* TiSiC2 in Cm, #8, at a pressure of 6 GPa: AM05 calculated electronic band gap 0.92 eV
* NaLi2H3 (sodium lithium hydride) in P-3m1, #164, +1% uniaxial strain parallel to [11-20]: MACE-MPA-0 (machine-learned potential) strain energy per atom 0.219 meV atom⁻¹, longitudinal stress in uniaxial tension (+) or compression (−) 0.700 GPa
* europium(II) hydride (EuH2) in Pnma, #62, under biaxial strain of +1.5% in the (001) plane: PBEsol a 6.021 Å, lattice parameter b 3.682 Å, lattice parameter c 6.831 Å, density 6.754 g/cm3, mean nearest-neighbour distance 2.346 Å, shortest H–neighbor distance in the first coordination shell 2.287 Å [experiment: EuH2 (Pnma): a = 6.239, b = 3.796, c = 7.196 Å (diffraction, on the paper's own axes)]
* ordered GeSe0.8Te0.2 in C2/m, #12, at a pressure of 1.5 GPa: r²SCAN (remark: doubtful) shortest Ge–neighbor distance in the first coordination shell 2.712 Å, distance from Ge to its farthest first-shell neighbor 2.911 Å
* Ta3VS10 (tantalum vanadium sulfide) in P4mm, #99, at a pressure of 4 GPa: PBE volume change -7.939 %
* rock-salt potassium hydride: PBEsol volume per atom 22.0 Å³/atom [experiment: volume 23.15 Å³/atom (diffraction)]
* La4BiSb3 (lanthanum bismuth antimonide) in Pm-3m, #221, -2.25% uniaxial strain parallel to [001]: PBE volume per atom 34.9 Å³/atom
* In2Te5 in I4/m: PBE Debye characteristic temperature from elastic data 135.7 K
* ZrTa5C6 (zirconium tantalum carbide) in P-3m1, #164, under biaxial strain of -1% in the (0001) plane: r²SCAN volume per atom 11.3 Å³/atom
* ScAl2N3 in Cm, +1.2% uniaxial strain along [100]: PBE a 11.90 Å, lattice parameter b 3.250 Å, lattice parameter c 7.635 Å, density 3.262 g/cm3, mean nearest-neighbour distance 1.934 Å, shortest Sc–neighbor distance in the first coordination shell 2.027 Å
* intermetallic Fe6Co6PtNi in P4mm, #99, at a pressure of 4 GPa: PBE a 2.832 Å, lattice parameter c 20.19 Å, density 9.667 g/cm3, mean nearest-neighbour distance 2.439 Å, shortest Pt–neighbor distance in the first coordination shell 2.645 Å, distance from Pt to its farthest first-shell neighbor 3.042 Å
* 2H-silicon carbide in P63mc, #186, wurtzite input cell: GFN1-xTB (tight binding) energy relative to the P63mc phase 26.67 meV atom⁻¹
* niobium pentoxide (Nb2O5) in Pmmn, #59, under biaxial strain of +1.5% in the (010) plane: r2SCAN+rVV10 calculated minimum vertical band gap 3.448 eV [experiment: unstrained Nb2O5 (orthorhombic, Pbam): band gap 3.5 eV]
* SnGeSi2O8 in C2, -1.6% uniaxial strain along [100]: SevenNet-0 (machine-learned potential) volume per atom 16.1 Å³/atom
* wurtzite BeO in P63mc, +3.6% biaxial strain in the (0001) plane, other dimensions held: PBE wavenumber of the lowest-lying optical phonon at the Brillouin zone centre (negative if imaginary) 330.7 1/cm, mean high-frequency relative permittivity 3.118 [experiment: unstrained BeO (P63mc): electronic permittivity 3 (optical dielectric constant)]
* InAl2P3 (indium aluminum phosphide) in Pmm2, #25: PBE ε(0) 11.6
* Ga2Al3P2As3 in R3m: GFN1-xTB (tight binding) volume per atom 22.2 Å³/atom
* LiAgFeTe2 (lithium silver iron telluride) in C2/m, #12, at a pressure of 3 GPa: LDA (remark: not the ground state) calculated electronic band gap 0.00 eV
* chromium(III) chloride (CrCl3), 2D form: SCAN valence band maximum below the vacuum level 7.52 eV
* BaO2 in Cmcm: PBEsol a 5.937 Å, lattice parameter c 5.221 Å, density 4.554 g/cm3, mean nearest-neighbour distance 1.869 Å [experiment: BaO2 (tetragonal, I4/mmm): density 5.43 g/cm³]
* ilmenite-type lithium tantalate in R-3, #148: PBEsol density 7.036 g/cm3, mean nearest-neighbour distance 1.959 Å, a 5.209 Å, lattice parameter c 14.21 Å, ⟨d⟩ from the Ta site to its 6 NNs 2.001 Å [experiment: LiTaO3 (R3c): density 7450 kg/m³ (single crystal, trigonal 3m)]
* PbB2GeO6 in R-3, #148: PBE me* 0.54 m₀
* WCrO6 (tungsten chromium oxide) in Cmm2, #35, under +1.8% shear between [010] and [001]: PBE (remark: doubtful) me* 1.02 m₀
* arsenic triselenide (As2Se3) in C2/m, #12: LDA me* 0.20 m₀ [experiment: As2Se3 (phase not stated): electron mass 0.36 m_e]
* Pt2PdNiSi4 in Pm: PBEsol electronic DOS in a window of about ±0.2 eV centered on the Fermi energy 0.261 states/eV per atom
* scandium phosphate (ScPO4) in I-4, #82: MACE-MPA-0 (machine-learned potential) elastic tensor component C11 38.19 GPa, elastic tensor component C12 -9.92 GPa, elastic tensor component C13 7.90 GPa, elastic tensor component C33 35.80 GPa, elastic tensor component C44 -0.01 GPa
* intermetallic NbRh in Pmma, #51, +2% strain along the [010] axis, no transverse cell relaxation: r²SCAN calculated electronic band gap 0.00 eV [experiment: unstrained NbRh (B19, Pmma): band gap 0 eV (a metal, no gap)]
* Pb3C2Ge in I-4m2, #119: revPBE electronic DOS in a window of about ±0.2 eV centered on the Fermi energy 0.254 states/eV per atom
* intermetallic Li2HgPb in P63/mmc, #194: WC (remark: doubtful) electronic DOS in a window of about ±0.2 eV centered on the Fermi energy 0.118 states/eV per atom
* MoSSe, sheet, +2% biaxial strain in its plane: PBE0@PBE calculated electronic band gap 2.56 eV
* Hf3TaN4 (hafnium tantalum nitride) in R-3m, #166: PET-OMat-S (machine-learned potential) volume per atom 11.4 Å³/atom
* Sr2TiNbO6 (strontium titanium niobium oxide) in I4/m, #87, under biaxial strain of +3% in the (001) plane: PBE calculated electronic band gap 0.00 eV